Ge2Sb2SeTe4 in Cm was studied in MACE-MPA-0 (machine-learned potential), where its volume equals 31.4 Å³/atom. Within MACE-MPA-0 (machine-learned potential), NiPt2 in Fm-3m is found to have a volume of 16.0 Å³/atom. Within PET-OMat-S+D3(BJ) (machine-learned potential), hexagonal chromium disilicide (under 4.5 GPa) is found to have a volume of 11.2 Å³/atom. As measured, CrSi2 (P6422) at ambient pressure has a volume of 12.02 Å³/atom (diffraction). ZrMoN2 in P-3m1 ([0001] axis strained uniaxially by -1%) was studied in PBEsol, where its volume equals 10.8 Å³/atom. 2H-tungsten(IV) selenide ((0001) in-plane biaxial strain of +0.5%) was studied in PBE+D3(BJ), where its volume equals 20.0 Å³/atom. Experimentally, unstrained WSe2 (P63/mmc) has a volume of 20.15 Å³/atom (diffraction). Within r2SCAN, BeZn3S4 in P3m1 ((11-20) in-plane biaxial strain of -2%) is found to have a volume of 17.9 Å³/atom. Zr3Al3C5 in P63/mmc (+2% uniaxial strain along [0001]) was studied in PBEsol, where its volume equals 12.2 Å³/atom. B2 ruthenium monoaluminide in Pm-3m ([001] axis strained uniaxially by +1.6%) was studied in revPBE, where its volume equals 13.9 Å³/atom. As measured, unstrained RuAl (Pm-3m) has a volume of 13.39 Å³/atom (diffraction). strontium zirconium trioxide in Imma was studied in rigid-ion Morse (force field), where its volume equals 14.1 Å³/atom. When SrZrO3 (Pnma) is measured, the volume is 13.79 Å³/atom (diffraction). BaSnS3 in P63/mmc was studied in PBE, where its volume equals 26.6 Å³/atom. Within r2SCAN, InGa2Sb3 in P63mc is found to have a volume of 31.0 Å³/atom. Within optB86b-vdW, tin(II) oxide in Pmn21 is found to have a volume of 18.4 Å³/atom. When SnO (P4/nmm) is measured, the volume is 17.46 Å³/atom (diffraction). GeSi2 in Cm ([010] axis strained uniaxially by -1%) was studied in Tersoff (force field), where its volume equals 20.7 Å³/atom. Within PBE, Ba2OTe in P3m1 (under 4.5 GPa) is found to have a volume of 34.8 Å³/atom. In the lab, Ba2OTe (P4/nmm) at ambient pressure shows a volume of 31.49 Å³/atom (200 K, diffraction). Within r2SCAN, monoclinic potassium chlorostannate ((010) in-plane biaxial strain of +1.6%) is found to have a volume of 28.7 Å³/atom. In the lab, unstrained K2SnCl6 (P4/mnc) shows a volume of 27.61 Å³/atom (diffraction). Tl2OsCl3Br3 in Fmm2 ((001) in-plane biaxial strain of +1.2%) was studied in SevenNet-l3i5 (machine-learned potential), where its volume equals 30.7 Å³/atom.